Calculated properties

HSE06 predicts that Mg4Sn3S7 (magnesium tin sulfide) [Imm2] (at 1.5 GPa) has a computed smallest direct gap of 1.061 eV.
r2SCAN+D3(BJ)-ATM predicts that CaMgV2O7 (calcium magnesium vanadium oxide) [C2] has a computed smallest direct gap of 3.573 eV.
When unstrained HfO2 (phase not stated) is measured, the smallest direct gap is 5.9 eV. r2SCAN predicts that orthorhombic-I hafnium(IV) oxide [Pbca] (uniaxial strain ε = -1% along [100]) has a computed smallest direct gap of 5.049 eV.
HSE06 predicts that Sr2Ga2O5 (strontium gallium oxide) [Immm] has a computed smallest direct gap of 3.743 eV.
As measured, SrTaNO2 (perovskite, I4/mcm) has an optical gap of 2.1 eV (powder, from absorption onset wavelength, diffuse reflectance). HISS+SOC gives SrTaNO2 [P4mm] a computed smallest direct gap of 3.352 eV, a hole mass (harmonic mean over directions) of 0.472 m_e, a shear modulus (Hill average) of 95.04 GPa, a Young's modulus (Hill average) of 236.3 GPa, an elastic constant C11 of 392.1 GPa and an elastic constant C12 of 109.9 GPa.
r2SCAN predicts that Mg2SnSiN4 [I-4] (-1.5% biaxial strain in the (001) plane) has a computed smallest direct gap of 2.973 eV.
GW (G0W0 from HSE06) gives LaBiAl2O6 (lanthanum bismuth aluminum oxide) [P4/mmm] a computed smallest direct gap of 4.917 eV.
LDA gives xenon(IV) fluoride [I4/m] (at 8 GPa) a computed smallest direct gap of 3.068 eV.
rSCAN predicts that HfZrO2Se2 [Pmm2] (at 8 GPa) has a computed smallest direct gap of 1.108 eV.
As measured, SiO2 (P42/mnm) has an optical gap of 8.75 eV (single crystal, 290 K, optical absorption threshold). TASK predicts that fluorite-type silicon(IV) oxide has a computed smallest direct gap of 3.759 eV.
HSE06 predicts that BaSrCu2S2F2 [P4mm] has a computed smallest direct gap of 2.887 eV.
HSE12s+SOC predicts that AlTaN2O [P4mm] (at 10 GPa) has a computed smallest direct gap of 2.334 eV, a hole mass (harmonic mean over directions) of 0.613 m_e, a shear modulus (Hill average) of 57.34 GPa, a Young's modulus (Hill average) of 149.8 GPa, an elastic constant C11 of 323.5 GPa and an elastic constant C12 of 117.8 GPa.
Measurements on unstrained YTaO4 (C2/c) find an optical gap of 5.0 eV (single crystal, absorption edge from Tauc plots of polarized transmittance). HSE06 predicts that M'-yttrium orthotantalate [P2/c] (+2.4% [010]/[001] shear strain) has a computed smallest direct gap of 6.124 eV, a hole mass (harmonic mean over directions) of 1.901 m_e, an energy relative to the unstrained cell of 1.402 meV/atom and a shear stress of 1.529 GPa.
In the lab, unstrained Te (P3221) shows a band gap of 0.33 eV. LDA gives tellurium [P3121] (+1.8% [11-20]/[1-100] shear strain) a computed smallest direct gap of 0.432 eV.
HSE06 gives Cd4Mg4Se7Te [Pmm2] a computed smallest direct gap of 2.172 eV.
PBEsol predicts that Cd4Te3Se [P-43m] ((001) in-plane biaxial strain of +1.6%, no out-of-plane cell relaxation) has a computed smallest direct gap of 0.421 eV.
HSE06 predicts that Mo4Te5S3 [Cm] has a computed smallest direct gap of 1.384 eV and a hole mass (harmonic mean over directions) of 2.043 m_e.
LAK gives B4BiAsSb2 [Amm2] (under biaxial strain of -1.6% in the (001) plane) a computed smallest direct gap of 0.940 eV.
rVV10 predicts that C11H24Cl6Ga2Te2 [P-1] has a computed smallest direct gap of 3.529 eV.
HSE06 predicts that Mo3Se2S2Te2 [Cm] (at 1.5 GPa) has a computed smallest direct gap of 1.640 eV and a hole mass (harmonic mean over directions) of 0.839 m_e.
In the lab, unstrained Y2O3 (Ia-3) shows a band gap of 5.6 eV (approximate value). PBEsol predicts that monoclinic Y2O3 [C2/m] (+4.5% biaxial strain in the (010) plane, other dimensions held) has a computed smallest direct gap of 4.001 eV.
rev-vdW-DF2 gives In2AlTeSe2 [Cm] (under biaxial strain of -2% in the (001) plane) a computed smallest direct gap of 0.894 eV.
B3PW91 predicts that HgZnSTe [R3m] has a computed smallest direct gap of 0.884 eV.
TASK predicts that Ga5Al3Se5S3 [P3m1] (uniaxial strain ε = -0.75% along [1-100]) has a computed smallest direct gap of 2.721 eV.